DFT results

At the HSE06 level, Cs2KSb [F-43m] shows a HSE06 hole complexity factor of 4.6, a smallest principal hole effective mass (HSE06) of 0.98 m0, a largest principal hole effective mass (HSE06) of 0.98 m0, a minimum vertical separation between the two highest valence bands near the VBM (HSE06) of 0.22 eV, an assured hole complexity factor calculated with the HSE06 hybrid functional of 4.6 and an assured DOS mass m$_{d}$* for holes from HSE06 of 2.69 m0.
According to r2SCAN, monoclinic ScNbO$_{4}$ (1 0 $\bar{1}$) [P2$_{1}$] has a valence band maximum below the vacuum level of 7.85 eV.
According to r2SCAN, SrTiPd2Sb2 [I-42d] has a magnetization M of 0.00 μB/atom.
At the r2SCAN level, rhombohedral SmNiO$_{3}$ [R$\bar{3}$c] shows a shear modulus of 86 GPa and a Young's modulus of elasticity of 227 GPa.
According to r²SCAN+rVV10, monoclinic Sc$_{2}$Zr$_{8}$Ir$_{9}$AuSb$_{10}$ (3 5 $\bar{1}$) [Cm] (remark: may be polar) has a surface energy σ of 1.90 J/m^2.
According to r²SCAN+rVV10, monoclinic Y$_{4}$Ta$_{20}$Bi$_{4}$Sb$_{7}$O$_{4}$ [P2/m] has a computed energy gap of 0.00 eV.
At the r²SCAN, quasi-harmonic to first order level, rhombohedral Mg$_{2}$VP$_{3}$N$_{8}$ [R3] shows an average linear CTE at room temperature (r2SCAN) of 2.0 ppm/°C, a mean α$_{L}$ (r²SCAN, 300–1000 K) of 3.6 ppm/°C, an average Grüneisen parameter at room temperature (r2SCAN) of 0.47 and a (∂P/∂T)_V at room temperature (r2SCAN) of 1.02 MPa/K.
According to r²SCAN+DMFT at 600 K, paramagnetic, with an assumed rate for phonons, orthorhombic perovskite CaVO$_{3}$ (double counting: following, bands: r2scan, kelvin: 600) (remark: with mostly assumed scattering) has a DMFT-calculated specific electrical resistance at 600 K of 78 μΩ·cm.
According to HSE06, rhombohedral HfMo$_{6}$S$_{8}$ [R$\bar{3}$] has a computed minimum vertical gap between the valence and conduction bands of 1.00 eV and a computed fundamental gap including spin–orbit effects of 0.88 eV.
According to r²SCAN, from the Fermi surface, rhombohedral Sc$_{2}$NS [R$\bar{3}$m] has a mean plasma energy ħω_p of 4.32 eV.
At the r²SCAN+rVV10 level, orthorhombic SrCN$_{2}$ [Pnnm] shows a ρ of 3.30 g/cm^3 and an energy of cohesion of 5.82 eV/atom.
According to PBEsol with the coupling to phonons, C14 Laves phase ScTc$_{2}$ has a Sommerfeld coefficient of 21.61 mJ/(mol K²).
According to r²SCAN+U, monoclinic Li$_{2}$FeRhO$_{4}$ [P2/m] has a shear modulus of 66 GPa and a Young's modulus of elasticity of 170 GPa.
At the HSE06 level, orthorhombic NbON [Pbca] shows a computed minimum vertical gap between the valence and conduction bands of 2.73 eV. In the lab, NbON (P21/c) shows a band gap of 2.1 eV (film).
At the r2SCAN level, hexagonal Pt$_{2}$Ag$_{2}$B [P6$_{3}$/mmc] shows an average volume per atom of 14.6 Å³/atom.
According to r²SCAN+rVV10, triclinic Ge$_{5}$As$_{4}$P$_{25}$ [P$\bar{1}$] has an incompressibility of 34 GPa.